Calculated properties

Cd$_{2}$SSe [P3m1, No. 156] / MACE-MPA-0 (machine-learned potential) / formation energy from the elements: -0.64 eV atom⁻¹
RbNa$_{2}$NiF$_{5}$ [P4/mbm, No. 127] / r²SCAN / calculated lowest unoccupied minus highest occupied band energy on the Brillouin-zone sampling grid (can exceed the band gap, 0 if smaller than 0.1 eV): 1.02 eV
Co$_{3}$Ge$_{2}$ [P$\bar{6}$m2, No. 187], +1.5% [0001] uniaxial strain / LDA / total magnetic moment per atom: 0.28 μB/atom
Ca$_{6}$TiO$_{8}$ [Fm$\bar{3}$m, No. 225] / GGA-PBE / conduction-band effective mass: 1.31 m_e
Al$_{4}$As$_{3}$ [R$\bar{3}$m, No. 166] / PET-OMat-S (machine-learned potential) / formation energy from the elements: -0.14 eV atom⁻¹
zinc blende SiC, -1.2% [001] uniaxial strain / LDA / mean atomic volume: 10.1 Å³ per atom; vs observed: unstrained SiC (F-43m): volume 10.35 Å³/atom (diffraction)
In$_{2}$GaAlO$_{6}$ [P$\bar{6}$m2, No. 187] / HSE06@PBE / calculated bandgap energy: 3.50 eV
high quartz (SiO$_{2}$), +4.5% [1$\bar{1}$00] uniaxial strain, lateral dimensions fixed / Tersoff (force field) / E$_{strain}$: 13.77 meV/atom / stress along the uniaxial loading direction (positive for tension): 6.850 GPa
W$_{3}$NbS$_{7}$Se [P3m1, No. 156], (0001) plane strained biaxially by +2%, remaining dimensions unchanged / GFN1-xTB (tight binding) / electronic DOS in a window of about ±0.4 eV centered on the Fermi energy: 0.248 states/eV per atom / E$_{strain}$: 9.054 meV/atom / average in-plane stress (tensile positive): 3.974 GPa
CrS$_{2}$ [Fd$\bar{3}$m, No. 227] / LDA / electronic DOS in a window of about ±0.4 eV centered on the Fermi energy: 0.681 states/eV per atom / spin polarization ratio near the Fermi energy: 74.04 % / highest spin magnetic moment among all atomic sites: 2.374 μ_B
Si$_{3}$C [R3m, No. 160], -3% [0001] uniaxial strain / GGA-PBEsol (remark: doubtful: the k-mesh, or the interpolation on it, may be too coarse; without LO-TO splitting) / maximum zone-center phonon frequency (no LO-TO splitting): 734 cm-1
Re$_{4}$Se$_{5}$Te$_{3}$ [P3m1, No. 156] / PBE+D3(BJ) / electronic DOS in a window of about ±0.4 eV centered on the Fermi energy: 0.776 states/eV per atom / spin polarization ratio near the Fermi energy: 4.61 % / highest spin magnetic moment among all atomic sites: 0.395 μ_B
BaLi$_{2}$ [P6/mmm, No. 191], in the BaAu$_{2}$ lattice / SCAN / electronic DOS in a window of about ±0.2 eV centered on the Fermi energy: 0.667 states/eV per atom / Fermi-surface average of v$_{F}$: 4.258 10⁵ m/s
CoNiB [Ima2], -0.5% biaxial strain in the (001) plane / GGA-PBE / longest Ni–neighbour distance in the first coordination sphere: 2.682 Å / strain along the (001) plane normal: 0.484 %
ScBa$_{2}$BiO$_{6}$ [P4/mmm, No. 123], biaxially strained by +3% in the (001) plane / GGA-PBEsol / mean atomic volume: 15.5 Å³ per atom
CuCl$_{2}$ [Fm$\bar{3}$m, No. 225] / PBE+D3(BJ) / formation energy from the elements: -0.12 eV atom⁻¹; vs observed: CuCl2 (C2/m): formation enthalpy -220.1 kJ/mol, or -0.7604 eV/atom (298 K)
W$_{2}$Sn$_{2}$SeTe$_{7}$ [P3m1, No. 156] / rev-vdW-DF2 / mean atomic volume: 26.9 Å³ per atom
TaWGe$_{2}$Si$_{2}$ [Amm2, No. 38] / PET-OMat-S (machine-learned potential) / lowest zone-center optical phonon frequency (negative if imaginary): 119.0 cm-1
rutile NiF$_{2}$, biaxially strained by +0.8% in the (001) plane / r²SCAN / highest spin magnetic moment among all atomic sites: 1.740 μ_B / E$_{strain}$: 0.572 meV/atom / average in-plane stress (tensile positive): 1.470 GPa; vs observed: unstrained NiF2 (rutile, P42/mnm): ordered moment 2 μB (for Ni)
CuScF$_{4}$ [Cmmm, No. 65], at 1 GPa / GGA-PBEsol / mean atomic volume: 13.0 Å³ per atom
Cs$_{4}$Fe$_{2}$S$_{5}$ [Cm, No. 8] / GGA-PBEsol (remark: not the ground state) / D$_{calc}$: 3.250 g/cc / mean nearest-neighbour distance: 2.603 Å / lattice parameter a: 11.83 Å / unit cell dimension b: 7.842 Å / cell length c: 9.300 Å / conventional-cell β: 107.9 °
HfTi$_{3}$O$_{8}$ [C222, No. 21], +2.4% [010] uniaxial strain / GFN1-xTB (tight binding) / mean atomic volume: 10.9 Å³ per atom
AlB2-type ThAl$_{2}$, +2.4% [0001] uniaxial strain / GGA-PBEsol / electronic DOS in a window of about ±0.2 eV centered on the Fermi energy: 0.222 states/eV per atom / E$_{strain}$: 2.498 meV/atom / stress along the uniaxial loading direction (positive for tension): 1.535 GPa
VWSe$_{4}$, two-dimensional crystal / vdW-DF-cx / work function φ: 5.50 eV